How well do first-principles methods describe C11H9NO2 (P-1)?

Volume: experiment: 9.81 Å³/atom (193 K, diffraction); 9.81 Å³/atom (150 K, diffraction) | calculated: r2SCAN+rVV10 9.15 Å³/atom